When Y2ScAlN4 (yttrium scandium aluminum nitride) [R3m, no. 160] (R3m order with 10% unlike pairs) is calculated with PBE (remark: doubtful: it includes the strain energy of another functional's geometry), the E_rel (reference: R3m ordering, 20% unlike pairs) is 12.47 meV per atom.

We ran PBE+U on PbMn3Cr4O12 (lead manganese chromium oxide) [Im-3, no. 204] and found that its E_f is -2.10 eV/atom.

We ran PBEsol on ordered In0.5Ga0.5Sb [Pmmn, no. 59] (at 4 GPa) and found that its near-Fermi-level density of states (DOS, window half-width ≈ 0.2 eV) is 0.436 states/eV per atom.

We ran PBE on TiSiC2 [P3m1] (-2.4% uniaxial strain along [1-100], other dimensions held) and found that its elastic strain energy is 7.309 meV per atom and its σ_uniaxial (tensile > 0) is -8.243 GPa.

When ScBN2 [P3m1, no. 156] (on the lattice of AlBN2) is calculated with PBE0, the calculated Eg (direct) is 3.617 eV.

We ran PBE on TiPt2CoSi4 [Pm] (-1.5% uniaxial strain along [010]) and found that its near-Fermi-level density of states (DOS, window half-width ≈ 0.2 eV) is 0.433 states/eV per atom, its elastic strain energy is 1.448 meV per atom and its σ_uniaxial (tensile > 0) is -1.718 GPa.

When K2CaC2O6 [R-3m] (+1.5% uniaxial strain along [1-100]) is calculated with PBEsol+D3, the volume per atom is 13.4 Å^3/atom. Experimentally, unstrained K2CaC2O6 (R-3m) has a volume of 13.80 Å³/atom (diffraction).

When intermetallic Ag5CuSn2 [Pm, no. 6] (-0.5% uniaxial strain along [001]) is calculated with PBEsol, the longest Ag–neighbour distance in the first coordination sphere is 3.021 Å.

When Sc6RhTe2 (scandium rhodium telluride) [P-62m, no. 189] is calculated with PBEsol, the near-Fermi-level density of states (DOS, window half-width ≈ 0.2 eV) is 1.119 states/eV per atom.

We ran PBEsol on orthorhombic tridymite (SiO2) [C2221] (+1.5% uniaxial strain along [010]) and found that its longest Si–neighbour distance in the first coordination sphere is 1.621 Å and its average strain perpendicular to the loading direction is -0.064 %.

When SnO (tin oxide) [Pmn21, no. 31] (-3% biaxial strain in the (010) plane, other dimensions held) is calculated with LDA (remark: without LO-TO splitting), the top zone-centre optical mode is 477 cm⁻¹.

When a nanosheet of Ge3S2Se4 is calculated with PBE, the calculated bandgap is 0.00 eV.